Crystal & Space group & System & Theory & Remark & Result & lab value \\
\hline
ordered Ge$_{1.5}$Si$_{1.5}$N$_4$ & No. 146 & - & PET-OMat-S (machine-learned potential) & - & bulk elastic modulus 217 GPa & - \\
ordered LaCl$_{1.5}$I$_{1.5}$ & No. 38 & -0.75% uniaxial strain along [100] & optB88-vdW & - & strain energy per atom 0.266 meV per atom; stress along the uniaxial loading direction (positive for tension) -0.354 GPa & - \\
Ga$_2$InAlSb$_4$ & No. 6 & -1.6% biaxial strain in the (001) plane & PET-OMAD-S (machine-learned potential) & - & strain energy per atom 4.561 meV per atom; average in-plane stress (σ$_{xx}$ + σ$_{yy}$)/2 (tensile > 0) -1.505 GPa & - \\
In2S3 & R-3c & +2.4% biaxial strain in the (0001) plane & BLYP & - & volume per atom 26 Å³/atom & unstrained In2S3 (R-3c): volume = 21.83 Å³/atom (diffraction) \\
InSc$_2$N$_3$ & No. 164 & -2% biaxial strain in the (10-10) plane & GGA-PBEsol & without LO-TO splitting & top zone-centre optical mode 650 cm-1 & - \\
AsAlO3 & R3m & at 6 GPa & PW91 & - & calculated bandgap 3.6 eV & - \\
GdLiSiO$_4$ & No. 62 & - & PBE+U & - & maximum local spin moment 6.840 μ_B & - \\
TiMo4Cr3N8 & P3m1 & at 8 GPa & r²SCAN & - & volume per atom 9 Å³/atom & - \\